tetragonal CaAu$_2$In (P4/mmm) by GAM => volume 24 Å³/atom
monoclinic Sc$_2$MoC$_2$ (C2/c) by optB86b-vdW => density of states within about 0.2 eV of the Fermi level 0.547 states/eV per atom
cubic OsSi$_2$ (Fm$\bar{3}$m) by PBEsol (remark: without LO-TO splitting) => top optical phonon 295 cm-1
orthorhombic MgGeZn$_2$S$_4$ (Pmm2) by HSE06 => energy of formation -0.8 eV/atom
hexagonal Zr$_3$RuPd$_2$Al$_3$ (P$\bar{6}$2m) by r2SCAN => phonon-limited resistivity at 300 K 47 μΩ cm
rhombohedral Sr$_2$CuGa (R3m) by PBEsol (remark: without LO-TO splitting) => top optical phonon 183 cm-1
monoclinic CaTaVO$_6$ (Cm) by B3PW91 (remark: doubtful: it includes the strain energy of another functional's geometry) => energy of mixing from CaV2O6 and CaTa2O6 in the C2/m structure 35.37 meV/atom
Hf2ZrTa3Fe6 (Cmmm) by r2SCAN+rVV10 => energy of formation -0.1 eV/atom
tetragonal HfGe$_2$SiO$_8$ (I$\bar{4}$m2) by rMGGAC => mean electron mass 0.41 m_e
hexagonal Ti$_3$Co$_2$Cu$_3$ (P$\bar{6}$2m) by HSE06 => bulk modulus 157 GPa
Zr3SiC (Pm-3m) by MACE-MPA-0 (machine-learned potential) => longitudinal speed of sound in a polycrystal 5.912 km/s, transverse speed of sound in a polycrystal 2.981 km/s, elastic Debye temperature 380.8 K
hexagonal ordered Sn$_{0.25}$Si$_{0.75}$ (P$\bar{6}$m2) by M06-SX => density of states within about 0.2 eV of the Fermi level 0.064 states/eV per atom
orthorhombic KNa$_2$P (Pmmn), +1.5% biaxial strain in the (001) plane, other dimensions held by r2SCAN => energy relative to the unstrained cell 1.895 meV/atom, mean in-plane stress, positive in tension 0.700 GPa
trigonal NbWSiC$_3$ (P3m1), +1.6% biaxial strain in the (10-10) plane, other dimensions held by r2SCAN => density of states within about 0.2 eV of the Fermi level 0.412 states/eV per atom, energy relative to the unstrained cell 10.55 meV/atom, mean in-plane stress, positive in tension 8.251 GPa
monoclinic SrIn$_2$I$_4$ (C2/m), -0.8% biaxial strain in the (010) plane by r2SCAN+rVV10 => lowest optical phonon at the zone centre (negative if imaginary) 26.08 cm⁻¹
trigonal Pd$_3$PtAg$_2$S$_6$ (P$\bar{3}$m1), at 16 GPa by WC (remark: without LO-TO splitting) => top optical phonon 392 cm-1
tetragonal Cs$_2$RbTlCl$_4$ (I4/mmm) by HSE06 => volume 40 Å³/atom
WP (P-6m2) by rSCAN (remark: doubtful: it includes the strain energy of another functional's geometry) => energy of formation -0.5 eV/atom
rhombohedral CdIn$_2$PbCl$_6$ (R3) by PBEsol => static permittivity 20
rhombohedral AgCNS (R3m), +0.5% uniaxial strain along [1-100] by HSE06 => computed band gap 3.4 eV; vs measured: AgCNS (C2/c): band gap = 3.4 eV (powder, nanostructure, diffuse reflectance)
rhombohedral ZnAlPS (R3m), +1% biaxial strain in the (10-10) plane by PET-MAD-S 1.6 (machine-learned potential) => volume 20 Å³/atom
hexagonal LaPt$_3$Zn$_2$ (P6/mmm) by PBEsol => resistivity times mean free path, ρλ (in the basal plane) 21.45 10⁻¹⁶ Ω m², resistivity times mean free path, ρλ (along c) 9.048 10⁻¹⁶ Ω m², Poisson's ratio (Hill average) 0.290, longitudinal speed of sound in a polycrystal 4.437 km/s, transverse speed of sound in a polycrystal 2.413 km/s, elastic Debye temperature 308.0 K
rhombohedral TaMo$_2$CrO$_6$ (R3) by r2SCAN+rVV10 (remark: doubtful) => volume 11 Å³/atom
orthorhombic Ca$_3$PI$_3$ (Pmm2) by TASK => mean electron mass 0.78 m_e
MoSi2-type Au$_2$Al by PBEsol => lowest optical phonon at the zone centre (negative if imaginary) 91.42 cm⁻¹
tetragonal CuGa$_3$P$_2$Se$_2$ (P$\bar{4}$m2) by PBEsol => bulk modulus 77 GPa
monoclinic Ge$_3$Si$_6$C (Cm) by HSE06 => energy of formation 0.2 eV/atom
tetragonal MgGa$_2$GeN$_4$ (I$\bar{4}$2m) by PET-OMAD-S (machine-learned potential) => elastic constant C44 130.6 GPa, Poisson's ratio (Hill average) 0.278, longitudinal speed of sound in a polycrystal 7.328 km/s, transverse speed of sound in a polycrystal 4.062 km/s, elastic Debye temperature 595.7 K
monoclinic KInSTe (Cc), on the lattice of AgInSTe by sX-LDA => computed smallest direct gap 1.805 eV
monoclinic Cd$_2$BN$_2$Cl (C2/c) by LDA => hole mass (harmonic mean over directions) 0.991 m_e
trigonal ordered SiSe$_{0.5}$S$_{1.5}$ (P$\bar{3}$m1) by rVV10 => volume 20 Å³/atom
rhombohedral CaTiO$_3$ (R3c) by r2SCAN => energy of formation -3.5 eV/atom; vs measured: CaTiO3 (perovskite, Pnma): formation enthalpy = -1658.5 kJ/mol (298 K)